Computed values

YAsO2S [P3m1]
functional: TASK
conduction-band effective mass: 0.68 m₀

chalcopyrite-type NaPN2
functional: PBEsol
bulk modulus K: 134 GPa

ZnYP [P-6m2], in the unit cell of YCuP
functional: PBEsol
remark: doubtful
room-temperature resistivity: 37.8 uOhm cm

L12 InNi3
functional: AM05
net spin moment: 0.18 μB/atom

IrLa2Ca [R3m]
functional: r2SCAN
volume: 37.9 A^3/atom

InMoO4F [C2/m], +3% uniaxial strain along [001]
functional: r2SCAN+rVV10
remark: doubtful: it relaxed to a cell whose proportions differ from the given one's by over 8%
volume: 16.3 A^3/atom

W2SeSTe2 [P1]
functional: rVV10
volume: 23.9 A^3/atom

HgMgC4N4S4 [I-4]
functional: OFR2
remark: doubtful: it relaxed to a cell whose proportions differ from the given one's by over 8%
directionally averaged hole effective mass (harmonic mean): 3.216 m₀

Ta2TiZrSi2 [P4mm]
functional: WC
remark: doubtful: it includes the strain energy of another functional's geometry
formation enthalpy: -0.62 eV/atom

Cd2YCa [Fm-3m]
functional: r2SCAN
room-temperature resistivity: 18.8 uOhm cm

La2S2Po [C2/m]
functional: PET-MAD-S 1.6+D3(BJ) (machine-learned potential)
volume: 30.4 A^3/atom

TiZrPtS6 [P3m1]
functional: PBEsol
remark: doubtful: it includes the strain energy of another functional's geometry
formation enthalpy: -1.10 eV/atom

SnAl2O5 [Cmcm], in the unit cell of Al2TiO5
functional: HSE06
calculated band-gap energy: 5.49 eV

Ni3Hf [Pm-3m]
functional: r2SCAN
wavenumber of the lowest-lying optical phonon at the Brillouin zone centre (negative if imaginary): 147.6 cm-1

Ca2SrMg [Cmmm]
functional: r2SCAN
a-axis lattice constant: 5.686 angstrom
unit cell dimension b: 5.694 angstrom
cell parameter along the c axis: 10.01 angstrom
mass per unit volume: 1.968 g cm⁻³
average nearest-neighbor distance: 3.595 angstrom
average bond length from Ca to its 13 closest atoms: 3.885 angstrom

GeS2 [I-42d], biaxially strained by +2.4% in the (110) plane, cell otherwise fixed
functional: PBEsol
calculated smallest direct gap: 2.530 eV

W3VC4 [Amm2]
functional: PBEsol
mean density of states in a window of roughly ±0.2 eV centred on E_F: 0.457 states/eV per atom
G_Hill: 239.1 GPa
Hill-averaged Young's modulus: 592.0 GPa
Poisson's ratio (Voigt–Reuss–Hill average): 0.238
polycrystalline longitudinal sound velocity: 7.176 km s⁻¹
polycrystalline shear wave velocity: 4.207 km s⁻¹

Pd2LaCaAs2 [P-3m1], +2.4% [11-20] uniaxial strain
functional: HSE06
calculated band-gap energy: 0.00 eV

Ge [P42/mnm]
functional: LDA
bulk modulus K: 61 GPa
lab value: Ge (Fd-3m): bulk modulus 77 GPa (298 K)

Hf2CTe [R-3m]
functional: PET-MAD-S 1.6 (machine-learned potential)
G_Hill: 101.8 GPa
Hill-averaged Young's modulus: 245.2 GPa
C11: 269.6 GPa
C12: 64.89 GPa
C13: 68.41 GPa
C33: 304.1 GPa

KHS [R3m]
functional: optPBE-vdW
calculated smallest direct gap: 3.284 eV

fluorite-type PtSn2 [Fm-3m], +2% biaxial strain in the (111) plane
functional: optB86b-vdW
wavenumber of the lowest-lying optical phonon at the Brillouin zone centre (negative if imaginary): 114.0 cm-1

Bi2WO6 [Aea2], -0.75% uniaxial strain along [010]
functional: r2SCAN
a-axis lattice constant: 5.509 angstrom
unit cell dimension b: 16.44 angstrom
cell parameter along the c axis: 5.523 angstrom
mass per unit volume: 9.268 g cm⁻³
average nearest-neighbor distance: 1.980 angstrom
maximum first-shell O–neighbour separation r_max: 2.766 angstrom
lab value: Bi2WO6 (Aea2): a = 5.461 Å (nanostructure, powder XRD, on the paper's own axes); unstrained Bi2WO6 (Pca21): density 9.5 g/cm³

γ-TeO2, strained +4.5% in shear between [010] and [001]
functional: N12
calculated smallest direct gap: 3.308 eV
lab value: unstrained TeO2 (alpha-TeO2 (paratellurite), P41212): smallest direct gap 3.79 eV (powder, diffuse reflectance spectroscopy)